Na2BaMgP2O8 (P-3m1): calculated and measured properties

Lattice constant a: expt.: 5.305 Å (X-ray diffraction) | calculated: PBEsol 5.323 Å
Lattice constant c: expt.: 6.986 Å (X-ray diffraction) | calculated: PBEsol 6.927 Å